DFT results

Mn2Al13 (space group P-1) was studied in r²SCAN, where its maximum atomic magnetic moment μ_max equals 2.23 μB, its μ_0M_s equals 0.00 T, its magnitude of the spin polarization at the Fermi level equals 0.00 % and its min(E_non-FM) − EFM equals -57 meV per magnetic atom.
Within r²SCAN, the (001) surface of Ta2V3C4 (space group C2/m) is found to have a WF of 3.59 eV.
Cr3Si-type Mo3Pt was studied in r²SCAN, where its magnetization M equals 0.00 μB/atom.
The (210) surface plane of HfPdGe (space group Pnma) was studied in r²SCAN, where its WF equals 4.39 eV.
Within r2SCAN, against HSE06's band edges, H at an interstitial site in silicon pyrophosphate (SiP2O7) (space group P6_3/m) is found to have a donor level below the CBM of 3.49 eV, a min(ET − EV, EC − ET) for the deepest defect level of 3.49 eV, an acceptor charge transition level referenced to the VBM of 4.69 eV and a formation energy of interstitial H⁺ with the Fermi level at the valence band maximum (H2 gas reference) of -1.97 eV.
Within r2SCAN+rVV10, pyrochlore yttrium dititanate is found to have a mean atomic volume of 11.6 Å3/atom. Experiment gives Y2Ti2O7 (Fd-3m) a volume of 11.70 Å³/atom (293 K, diffraction).
Within r²SCAN, the (212) surface plane of Sc2Pd2In (space group P4_2/mnm) is found to have a surface formation energy of 1.29 J/m^2.
Within HSE06+D3, Pb16O15S (space group Cm) is found to have a formation energy from the elements of -0.98 eV per atom.
Within r2SCAN+rVV10, ScAuSi (space group P-6m2) is found to have an elastic shear modulus of 76 GPa and an elastic modulus (E) of 191 GPa.
Within r²SCAN, Ho3SbO7 (space group Cmcm) is found to have a mean atomic volume of 13.0 Å3/atom.
Tm7TiTa8C16 (space group P-1) was studied in r²SCAN, where its elastic shear modulus equals 183 GPa and its elastic modulus (E) equals 435 GPa.
Sr2Al(CO3)F5 (space group P2_1/c) was studied in HSE06, where its mean atomic volume equals 13.1 Å3/atom. Measurements on Sr2Al(CO3)F5 (P21/c) find a volume of 12.85 Å³/atom (diffraction).
The (01-11) surface plane of strontium digermanide (SrGe2) (space group P-3m1) was studied in r²SCAN (remark: on (01−11), next to Ge and Sr), where its energy barrier for H2 dissociation from the molecularly adsorbed state (r²SCAN) equals 0.92 eV, its r2SCAN H2(g) dissociative chemisorption barrier equals 0.817 eV, its r²SCAN co-adsorption energy of adjacent H2 fragments equals -0.15 eV and its DFT-r2SCAN transition-state energy for bond cleavage in H2 equals 0.82 eV.
The (001) surface of TmOBr (space group P4/nmm) was studied in r2SCAN+rVV10 (remark: 4f levels left out), where its semi-local DFT electron affinity (EA) equals 2.52 eV and its ionization energy (IE) calculated with a semilocal XC functional equals 7.31 eV.
Within the study of adsorption in HSE06 (starting from r2SCAN's structures), the (130) surface of YPdCu (space group Cmcm) is found to have a HSE06 adsorption energy of C of 3.122 eV, a HSE06 adsorption energy of CH3 of 0.59 eV and a HSE06 adsorption energy difference E_ads(C) − E_ads(CH3) of 2.53 eV.
Within r²SCAN, the (100) surface plane of pentatungsten trisilicide (W5Si3) (space group I4/mcm) is found to have a WF of 4.30 eV.
The (112) surface plane of Zr3Zn (space group I4/mmm) was studied in r²SCAN, where its WF equals 4.05 eV.
Ta3In (space group Pm-3n) was studied in PBEsol, where its formation energy from the elements equals 0.10 eV per atom.
Ba3AlO (space group Pm-3m) was studied in r²SCAN, where its magnetization M equals 0.15 μB/atom.
Within r2SCAN+rVV10, BeCdSi2P4 (space group I-42m) is found to have a mean surface energy of the equilibrium morphology of 1.05 J/m^2, a percentage area of the main crystallographic form in the equilibrium habit of 55 %, an ECS flatness of 1, an elongation of the equilibrium crystal shape of 1, a sphericity Ψ of the equilibrium particle shape of 0.95 and a formation energy ΔEf for a 5 nm crystallite of -0.138 eV per atom.
CdIn4P4Se (space group R3m) was studied in G0W0 from r2SCAN, where its calculated Eg (G0W0) equals 1.30 eV.
Within the study of a defect (r2SCAN+rVV10, against HSE06's band edges), Cl at an interstitial site in BeGeSb2 (space group I-42d) is found to have a defect formation energy (DFE) with EF at the center of the band gap, under defect-favoring growth conditions of 3.60 eV and an interstitial formation energy at mid-gap (elemental reference) of 1.04 eV.
The (010) surface plane of HfVO4 (space group P2/c) (on: anion) was studied in r2SCAN+U, where its E_ads(CH3) on an anion equals 0.36 eV.
A neutral O vacancy in BaY4Si5O17 (space group P2_1/m) was studied in r²SCAN, where its M_tot(with vacancy) − M_tot(pristine) equals 0.00 μB.